Simulation summary

crystal  symmetry  system  theory  remark  result  experiment
Hf<sub>3</sub>Fe<sub>2</sub>In(101) surface  P4/mmm, tetragonal  11.7 Å thick film  PBEsol+DMFT  -  largest paramagnetic-state d-shell local moment at long times 0.500 Bohr magnetons; largest instantaneous d-shell moment m<sub>inst</sub> 1.776 Bohr magnetons; quasiparticle mass enhancement 1.261  -
MgZn7Se2Te6  P1  neutral Se-on-Te antisite (site 5 of 6), 32-atom cell, from the pure elements  SevenNet-0 (machine-learned potential)  -  defect formation energy -0.5 eV  -
Nb<sub>3</sub>V<sub>3</sub>GeSi<sub>2</sub>  P-62m, hexagonal  -  PBEsol+DMFT  -  largest paramagnetic-state d-shell local moment at long times 0.639 Bohr magnetons; largest instantaneous d-shell moment m<sub>inst</sub> 1.969 Bohr magnetons; quasiparticle mass enhancement 1.494  -
AgInTe<sub>2</sub>(010) surface  Pna2<sub>1</sub>, orthorhombic  9.1 Å thick film  DFT-HSE06  -  calculated E<sub>g</sub> 1.9 eV  bulk AgInTe2 (I-42d): band gap 0.96 eV
RbGaBiH  P3m1, trigonal  neutral missing Bi atom, 36-atom host supercell, chemical potentials taken from the elemental phases  DFT-r2SCAN  doubtful  defect formation energy 2.5 eV  -
IrSn<sub>4</sub>  C2/m, monoclinic  neutral missing Sn atom, iridium-rich, 30 atoms/cell  vdW-DF2  doubtful: it includes the strain energy of another functional's geometry  defect formation energy 0.1 eV  -
ordered Sc<sub>2</sub>Ni<sub>3</sub>Si<sub>0.5</sub>Ge<sub>0.5</sub>  P-3m1, trigonal  -  DFT-r2SCAN  -  density 6.309 g/cc; mean nearest-neighbour distance 2.526 angstrom; unit-cell parameter a 4.983 angstrom; lattice parameter c 7.745 angstrom; mean nearest-neighbour (NN) distance of silicon for a coordination number of 6 2.389 angstrom; mean nearest-neighbour (NN) distance of germanium for a coordination number of 6 2.457 angstrom  -
Y<sub>2</sub>Nb<sub>2</sub>C<sub>3</sub>  P-1, triclinic  neutral native Nb interstitial, 35-atom host supercell, chemical potentials taken from the elemental phases  r2SCAN+D3(BJ)  -  defect formation energy 4.8 eV  -
TiNb2Mo  Fm-3m  -  PET-OMAD-S (machine-learned potential)  -  bulk elastic modulus 159 GPa  -
SnGa<sub>4</sub>S<sub>7</sub>  Pc, monoclinic  -  DFT (LDA)  doubtful: it includes the strain energy of another functional's geometry  enthalpy of formation -0.7 eV atom⁻¹  -
ordered Zr<sub>0.75</sub>Ti<sub>0.25</sub>As(11-20) surface  P3m1, trigonal  3.7 Å thick film  DFT-HSE06  -  work function φ 4.5 eV  -
CaGa2As2O7  R32  neutral O vacancy (2-fold site), 36-atom cell, from the pure elements  DFT (LDA)  doubtful: it includes the strain energy of another functional's geometry  defect formation energy 3.5 eV  -
A15 V<sub>3</sub>Ir  Pm-3n, cubic  -  DFT-r2SCAN  -  density of states within about 0.4 eV of the Fermi energy 0.726 states/eV per atom  -
YBiO<sub>2</sub>I<sub>2</sub>  P4mm, tetragonal  2D sheet, 1-layer  DFT (LDA)  doubtful  electron affinity 4.6 eV  -
InGa<sub>3</sub>Al<sub>2</sub>N<sub>6</sub>  C2, monoclinic  C-for-N substitution (site 1 of 3), 1/18 substitution  DSH  -  calculated E<sub>LUMO</sub> − E<sub>HOMO</sub> 2.042 eV; total magnetic moment per cell 1 Bohr magnetons; highest spin moment of any atom 0.415 Bohr magnetons  -
6R-TaS<sub>2</sub>  R3m, rhombohedral  Nb-for-Ta substitution (site 2 of 2), dopant: Nb, 25%  optB88-vdW  -  density of states within about 0.4 eV of the Fermi energy 0.544 states/eV per atom  -
SrAgCu2Sb2  P-3m1  -  HISS  -  calculated E<sub>g</sub> 0.0 eV  -
Ca<sub>2</sub>GdYLi<sub>4</sub>Pb<sub>4</sub>  C2/m, monoclinic  -  PET-OMat-S (machine-learned potential)  -  bulk elastic modulus 36 GPa  -
ZrPd5As  P4/mmm  Ta substituting for Zr, 1 in 4  DFT-HSE06  -  substitution energy E<sub>sub</sub> 2.0 eV  -
Co<sub>2</sub>NiB(110) surface  I-4, tetragonal  11.8 Å thick film  DFT-HSE06  -  calculated E<sub>g</sub> 0.0 eV  -
layered perovskite NaLaTiO<sub>4</sub>(100) surface  -  3.7 Å thick film  r2SCAN+D3(BJ)  -  electron affinity 1.9 eV  -
AmOBr  -  Y-for-Am substitution in a sheet, dopant: Y, 25%  DFT-HSE06  -  total magnetic moment per cell 18 Bohr magnetons; highest spin moment of any atom 5.358 Bohr magnetons  -
V<sub>2</sub>S<sub>3</sub>(11-20) surface  R-3c, rhombohedral  11.2 Å thick film  DFT-HSE06  doubtful: it includes the strain energy of another functional's geometry  E<sub>surf</sub> -1.4 J/m^2  -
ordered GaAs<sub>0.4</sub>Sb<sub>0.6</sub>  I-4m2, tetragonal  -  DFT-HSE06  -  calculated direct gap E<sub>g</sub>,dir 0.707 eV  -